DFT results

r2SCAN run on strontium disulfide (space group I4/mcm, tetragonal) finished: lattice constant a = 6.127 Å, lattice constant c = 7.685 Å [measured: a = 6.095, c = 7.616 Å (cell quoted from ICSD entry 642)]
PBE0 run on Cd₅S₃Se₂ (space group R3m, rhombohedral) finished: calculated widest gap near the Fermi level = 2.343 eV, calculated gap between filled and empty levels = 2.343 eV
bond-order (force field) run on wurtzite CdTe (space group P63mc), (11-20) surface, 6.9 Å film (remark: doubtful: this method may have relaxed the cell to another structure than the given one) finished: surface energy = 0.57 J/m2
PBEsol run on (0001) digallium triselenide surface (space group P6₁22, hexagonal), 6.4 Å slab finished: electron affinity = 3.98 eV
PBE run on (0001) D019 yttrium trialuminide surface (space group P6₃/mmc, hexagonal), 9.1 Å slab finished: calculated band gap = 0.00 eV
r2SCAN+rVV10 run on Hf₄CN₃ (space group Cmmm, orthorhombic), Zr_Hf defect (next to 2 C and 4 N), Zr doping level: 25% finished: density of states within about 0.4 eV of the Fermi level = 0.252 states/eV per atom
PBE+D3(BJ) run on VSnSe₄ (space group C2/m, monoclinic) finished: density of states within about 0.2 eV of the Fermi level = 0.588 states/eV per atom, spin polarisation near the Fermi level = 40.76 %, largest spin moment on one atom = 0.941 μB
r2SCAN run on VWS2Se2, Fe substituting for W in a sheet, 16.7% Fe (remark: doubtful) finished: density of states within about 0.4 eV of the Fermi level = 0.353 states/eV per atom
r2SCAN+D3(BJ) run on α-silver difluoride, sheet, 1-layer finished: density of states within about 0.2 eV of the Fermi level = 0.788 states/eV per atom
PBE run on (112̄0) MgZnTe₂ surface (space group P3m1, trigonal), 11.2 Å slab finished: ionization potential = 5.53 eV
LDA run on (0 0 1) rocksalt indium(III) phosphide surface (space group Fm3̄m, cubic), 11.1 Å slab finished: work function = 4.86 eV [measured: InP (zincblende, F-43m): work function 4.65 eV]
PET-OMat-S+D3(BJ) (machine-learned potential) run on YScInN3 (space group P3m1), Ga substituting for In, 1 in 4 finished: substitution energy = -0.12 eV
MACE-MPA-0 (machine-learned potential) run on WC-type NbN (space group P-6m2), (11-20) surface, 14.6 Å film finished: surface energy = 2.40 J/m2
optB88-vdW run on SrRh2 (space group Fd-3m), neutral C interstitial, 24-atom cell, Sr-rich (remark: doubtful: it includes the strain energy of another functional's geometry) finished: formation energy = 0.04 eV
r2SCAN+rVV10 run on Ga₄SeS₃ (space group Cm, monoclinic), sheet, 2 layers thick finished: electron effective mass = 0.24 m_e
PBEsol run on CoNiSi₄ (space group R3̄m, rhombohedral), Ge_Si defect (10-fold site), substitution level 1/16 finished: density of states within about 0.4 eV of the Fermi level = 0.201 states/eV per atom
LDA run on Al₄In₂TeSe₃S₂, sheet (remark: doubtful) finished: electron affinity = 4.17 eV
PET-MAD-S 1.6 (machine-learned potential) run on (0001) β-trisilicon tetranitride surface, 7.3 Å slab finished: surface energy = 3.00 J/m2 [measured: Si3N4 (phase not stated): mean surface energy 1.8 J/m² (powder, clean, not oxidised)]
PBE run on MgZnSe₂ (space group P4̄m2, tetragonal), Ga_Mg defect, substitution level 1/8 finished: substitution energy = 2.29 eV
optB88-vdW run on (0 0 1) TiNbN₂ surface (space group I4₁/amd, tetragonal), 4.3 Å slab finished: work function = 3.26 eV
PET-OMat-S (machine-learned potential) run on HfTi₂VO₈ (space group P2/m, monoclinic) finished: volume = 11.1 Å³/atom
PBE run on W2Se3Te (space group P3m1), Bi substituting for Te, 1 in 4 (remark: doubtful: the moment doesn't fit the electron count, so bands are partly filled on this k-mesh) finished: calculated widest gap near the Fermi level = 0.422 eV, calculated gap between filled and empty levels = 0.000 eV
PBEsol run on (0 1 0) M'-yttrium orthotantalate surface (space group P2/c, monoclinic), 10.8 Å slab finished: electron affinity = 3.54 eV
PBEsol run on Hf₃VN₄ (space group Cmmm, orthorhombic) finished: magnetic moment = 0.13 μB/atom
HSE06 run on (0 0 1) rutile stannic oxide surface (space group P4₂/mnm, tetragonal), 8.1 Å slab finished: electron affinity = 5.73 eV [measured: SnO2 (P42/mnm): electron affinity 4.8 eV]
PBEsol run on Zn₂SSe (space group P4̄m2, tetragonal), Znᵢ⁰ defect, 32-site supercell, all Δμ = 0 relative to the elemental phases (remark: doubtful: it includes the strain energy of another functional's geometry) finished: formation energy = 2.77 eV
PBEsol run on (1 0 0) YCuAsP surface (space group P4/nmm, tetragonal), 7.6 Å slab finished: surface energy = 1.40 J/m2
revPBE+D3(BJ) run on (0 1 0) β-LiAsSe₂ surface, 13.5 Å slab finished: ionization potential = 5.07 eV
PBEsol run on IrSbTe (space group Pca2₁, orthorhombic) finished: lattice constant a = 6.414 Å, lattice constant b = 6.421 Å, lattice constant c = 6.410 Å, density = 11.11 g/cm³, mean distance to the nearest neighbour = 2.648 Å, shortest distance between two atoms = 2.634 Å [measured: IrSbTe (pyrite type, P213): density 11.2 g/cm³ (298 K, ordered, X-ray density)]
PBE run on (0 1 0) Ga₄AlAs₅ surface (space group Cm, monoclinic), 6.1 Å slab finished: electron affinity = 4.74 eV
PBE0@PBE run on LaY₅Nb₂O₁₄ (space group C2/m, monoclinic) finished: calculated band gap = 5.64 eV
PBE run on LiPt₆Cd (space group P4/mmm, tetragonal) finished: calculated band gap = 0.00 eV